DFT results

PBEsol run on Ba2Sb2O5 (P21/c) finished: electron effective mass = 0.53 m_e
HSE03 run on Ru2PtAl3 (Cmmm), at 1.5 GPa finished: density of states within about 0.2 eV of the Fermi level = 0.162 states/eV per atom
PBEsol run on CaNiGa6 (P4/mmm) finished: bulk modulus = 77 GPa
PBEsol run on cuprite Cu2O, +3% uniaxial strain along [110] finished: volume = 12.5 Å³/atom [measured: unstrained Cu2O (Pn-3m): volume 12.97 Å³/atom (diffraction)]
r²SCAN+SOC run on BeCdGe2Sb4 (I-4) finished: volume = 28.4 Å³/atom
PBEsol run on In2MnZnF6 (Fm-3m), -1% biaxial strain in the (110) plane (remark: without LO-TO splitting) finished: highest zone-center phonon = 462 cm-1
HSE06 run on sinoite (Si2N2O) finished: calculated smallest direct gap = 6.644 eV
r²SCAN run on RbBiTe2 (R-3m) (remark: doubtful) finished: hole mass (harmonic mean over directions) = 0.990 m_e
SevenNet-0 (machine-learned potential) run on BaSrCaTeO6 (Cm) finished: lowest optical phonon at the zone centre (negative if imaginary) = 33.14 cm⁻¹
HSE06 run on Al6N2P3As (P3m1) finished: bulk modulus = 104 GPa
r²SCAN run on ZnHgSe2 (P3m1) (remark: without LO-TO splitting) finished: highest zone-center phonon = 223 cm-1
HSE06 run on La2NiGa (P4/mmm) finished: elastic Debye temperature = 185.0 K